Calculated properties

| compound | symmetry | theory | isotropic shear modulus [GPa] | isotropic Young's modulus [GPa] | isotropic Poisson's ratio | elastic constant C11 [GPa] | elastic constant C12 [GPa] | elastic constant C13 [GPa] | measured |
|---|---|---|---|---|---|---|---|---|---|
| ZnAl$_2$O$_4$ spinel | Fd$\bar{3}$m, No. 227 | GGA-PBE | 100 | 256 | 0.274 | 273 | 146 | 146 | shear modulus 95.1 GPa (gahnite, Voigt-Reuss-Hill average, Brillouin scattering), Young's modulus 230 GPa (ceramic), C11 295 GPa (spinel, single crystal, 298 K, Brillouin scattering), C12 163 GPa (spinel, single crystal, 298 K, Brillouin scattering) |
| θ-CuAl$_2$ | I4/mcm, No. 140 | GGA-PBE | 38.6 | 103 | 0.329 | 172 | 72.9 | 59.9 | shear modulus 41.4 GPa (4.2 K, ultrasonic pulse-echo), Young's modulus 105 GPa (body-centred tetragonal), Poisson's ratio 0.34 |